[HSE06] monoclinic Pt3Si, (100) biaxial strain, ε = -1%: volume = 15 Å³ per atom
[LDA] cubic spinel magnesium manganite: magnetic moment = 0.6 μB per atom; vs measured: MgMn2O4 (phase not stated): saturation moment per atom 0.029 μB (4.2 K, approximate)
[HSE06] lead dioxide (PbO2) [Fm-3m], at 4.5 GPa: volume = 12 Å³ per atom; vs measured: PbO2 (P42/mnm) at ambient pressure: volume 13.88 Å³/atom (diffraction)
[AM05] Sr3Zn [P4/mmm], (001) biaxial strain, ε = +2%: density of states within about 0.2 eV of the Fermi level = 0.996 states/eV per atom, mean Fermi velocity = 3.278 10⁵ m/s
[HSE06] CuAgB2Se4 [I-4], (001) biaxial strain, ε = +0.5%: calculated smallest direct gap = 2.639 eV, energy relative to the unstrained cell = 0.281 meV/atom, mean in-plane stress, positive in tension = 0.513 GPa
[HSE06] NbPt3 [Pmmn], +1% biaxial strain in the (100) plane: density of states within about 0.2 eV of the Fermi level = 0.391 states/eV per atom
[WC] Sc6Se5 [C2/m]: density of states within about 0.4 eV of the Fermi level = 0.586 states/eV per atom
[GGA-PBEsol] Rb2ZnF2I2 [I4/mmm]: lowest optical phonon at the zone centre (negative if imaginary) = -169.8 cm⁻¹
[HSE06@PBE] Y4SiO8 [C2/m]: calculated smallest direct gap = 5.283 eV
[r²SCAN] NbTaTi2O8 [C222]: density = 5.526 g/cm³, mean distance to the nearest neighbour = 1.993 Å, lattice constant a = 5.532 Å, lattice constant b = 9.773 Å, lattice constant c = 5.532 Å, mean distance from the Ta site to its 6 nearest neighbours = 1.989 Å
[r²SCAN] ordered ZnSiP1.5Sb0.5 [C2]: formation energy = -0.3 eV per atom
[r2SCAN+rVV10] WOI3 [C2/m]: density of states within about 0.2 eV of the Fermi level = 0.644 states/eV per atom
[HSE06+D3] CH7N7O4 [Pc]: shortest distance from N to its first shell of neighbours = 1.007 Å, longest distance from N to its first shell of neighbours = 1.360 Å
[r2SCAN+rVV10] C12H12CrO6 [R3]: volume = 10 Å³ per atom; vs measured: volume 10.30 Å³/atom (293 K, diffraction)
[r2SCAN+D3(BJ)-ATM] BaSbTe2F [P21/c], in the unit cell of BaSbSe2F: calculated band gap = 0.0 eV
[r²SCAN] Sn2Hg3Se2Te3 [Imm2]: density of states within about 0.2 eV of the Fermi level = 0.283 states/eV per atom
[optB88-vdW] LaAuCu2 [R3m] (remark: doubtful: it includes the strain energy of another functional's geometry): formation energy = -0.4 eV per atom
[r²SCAN] In4Sn3 [R-3m]: lattice constant a = 4.406 Å, lattice constant c = 35.70 Å, density = 6.769 g/cm³, mean distance to the nearest neighbour = 3.023 Å
[r²SCAN] Sr2MnO3 [C2/c], (001) biaxial strain, ε = +2% (remark: not the ground state): electron effective mass = 0.40 electron masses
[LDA] Y3Hg2Al7 [R-3m]: density of states within about 0.4 eV of the Fermi level = 0.365 states/eV per atom
[HISS] C6H12N2S4 [P-1], at 1 GPa: calculated band gap = 1.4 eV
[RPA@r2SCAN] HfCuSiP [P4/nmm]: formation energy = -0.7 eV per atom
[N12] BaWPO6 [P312]: lowest optical phonon at the zone centre (negative if imaginary) = 84.84 cm⁻¹
[r2SCAN+rVV10] WPtS4 [P2/m]: density = 7.329 g/cm³, mean distance to the nearest neighbour = 2.401 Å, lattice constant a = 5.437 Å, lattice constant b = 3.413 Å, lattice constant c = 6.195 Å, β of the conventional cell = 91.61 °